Computed values

AlGa$_2$N$_3$ [Cmc2$_1$], -3% uniaxial strain along [001]
functional: DFT-LDA
computed VBM–CBM gap: 2.8 eV
measured: AlGa2N3 (alloy, P63mc): band gap = 4.09 eV (film, photoluminescence peak)

Cd$_3$Hg$_3$S$_2$Se$_4$ [P3m1]
functional: Stillinger-Weber (force field)
modulus of rigidity (Hill average): 26.72 GPa
modulus of elasticity (Hill average): 69.21 GPa
elastic modulus C$_{11}$: 94.30 GPa
elastic modulus C$_{12}$: 39.28 GPa
elastic modulus C$_{13}$: 35.51 GPa
elastic modulus C$_{33}$: 98.17 GPa

Co$_3$Ni$_4$Pd [C2/m]
functional: PET-OMat-S (machine-learned potential)
V/N: 11 A^3/atom

Li$_2$NaO$_6$Rh$_3$ [R$\bar{3}$]
functional: GGA-PBEsol
remark: without LO-TO splitting
highest Γ-point phonon frequency: 553 cm-1

Al$_{11}$InO$_{17}$ [P6$_3$/mmc]
functional: mTASK
computed VBM–CBM gap: 5.7 eV

Sc2BiSe [Pmmn]
functional: r²SCAN
V/N: 24 A^3/atom

AsLa$_2$Mg$_2$Sb$_2$ [I4/mmm]
functional: DFT-LDA
V/N: 27 A^3/atom

Br$_4$Cs$_2$F$_2$Ti [C2/m]
functional: r²SCAN
V/N: 33 A^3/atom

AlNp$_2$Rh$_2$ [P4/mbm]
functional: PBEsol+SOC
total magnetic moment per atom: 1.1 μ_B/atom

PbSiO3 [Amm2]
functional: PBEsol+U
effective mass of electrons: 0.22 m0

FeHf$_2$Ir$_3$ [Cmmm]
functional: PET-OMat-S (machine-learned potential)
lowest optical-branch frequency at the BZ center (negative for an imaginary mode): 72.33 cm-1

AgO$_6$PdPt$_2$ [Cmmm]
functional: WC
DOS within ~0.2 eV of E$_F$: 0.376 states/eV per atom

thionyl chloride [P2$_1$/m]
functional: r²SCAN+D3(BJ)
harmonic mean of the directional hole effective masses: 2.832 m0

Sr2ZrPtO6 [I4/m]
functional: N12-SX
computed E$_g$ (direct): 3.602 eV

Zr3Nb3N4O6 [Amm2]
functional: r²SCAN
computed VBM–CBM gap: 0.0 eV

C$_{14}$H$_8$N$_2$ [P2$_1$], at 1.5 GPa
functional: r²SCAN+rVV10
remark: doubtful: this method may have relaxed the cell to another structure than the given one
effective mass of electrons: 2.10 m0

CdCuSe$_4$Ti [I$\bar{4}$]
functional: PET-MAD-S 1.6 (machine-learned potential)
formation energy: -0.7 eV per atom

MoO$_8$Ta$_3$ [I4/mmm]
functional: HISS
largest local spin magnetic moment μ$_{spin}$: 1.535 μB

PbCd4Se2Te3 [I-4m2]
functional: GGA-PBEsol
effective mass of electrons: 0.16 m0

Pt$_3$SnZn$_2$ [P$\bar{3}$m1]
functional: r²SCAN
formation energy: -0.4 eV per atom

BaBiO$_6$SnSr [F$\bar{4}$3m]
functional: WC
remark: doubtful: it includes the strain energy of another functional's geometry
formation energy: -2.1 eV per atom

Fe$_3$S$_4$Zn [P$\bar{4}$3m]
functional: DFT-LDA
remark: not the ground state; doubtful
DOS within ~0.2 eV of E$_F$: 0.931 states/eV per atom

Al$_{15}$Ge$_5$La$_3$O$_{37}$ [Cc]
functional: GGA-PBEsol
remark: doubtful: the cell isn't fully relaxed
formation energy: -2.7 eV per atom

C$_{14}$H$_{12}$F$_{12}$I$_2$N$_2$ [P$\bar{1}$]
functional: optB88-vdW
computed VBM–CBM gap: 3.8 eV

Mn2FePb [P4/mmm]
functional: rMS-RPBEl
DOS within ~0.2 eV of E$_F$: 0.688 states/eV per atom
average Fermi velocity: 3.269 10⁵ m/s
spin polarisation in the vicinity of the Fermi level: -23.36 %
largest local spin magnetic moment μ$_{spin}$: 3.523 μB

AlIn$_2$Sb$_3$ [Imm2]
functional: GGA-PBEsol
V/N: 33 A^3/atom

Al$_3$AuGe$_2$In$_3$ [P$\bar{6}$2m]
functional: GGA-PBEsol
remark: doubtful
DOS within ~0.2 eV of E$_F$: 0.357 states/eV per atom

C$_{12}$H$_{24}$MnN$_6$O$_2$S$_4$ [P2$_1$/c]
functional: r²SCAN+D3(BJ)
min. S–1NN distance: 1.618 Å
first-shell S bond distance (max.): 1.633 Å

Pd$_3$Pt$_3$Y$_2$ [Pmmm]
functional: SevenNet-l3i5 (machine-learned potential)
remark: without LO-TO splitting
highest Γ-point phonon frequency: 200 cm-1

PdRh$_5$Ti$_2$ [I4/mmm]
functional: PET-OMAD-S (machine-learned potential)
lowest optical-branch frequency at the BZ center (negative for an imaginary mode): 98.63 cm-1

Cu$_2$LuO$_2$ScSe$_2$ [P4mm], -4.5% uniaxial strain along [110], other dimensions held
functional: r²SCAN
harmonic mean of the directional hole effective masses: 0.583 m0
median photon energy hν for optical transitions: 5.706 eV
E(ε) − E(0): 20.90 meV/atom
stress along the uniaxial loading direction (positive for tension): -9.993 GPa

In$_2$O$_5$Zn$_2$ [P$\bar{3}$m1]
functional: r²SCAN+rVV10
V/N: 12 A^3/atom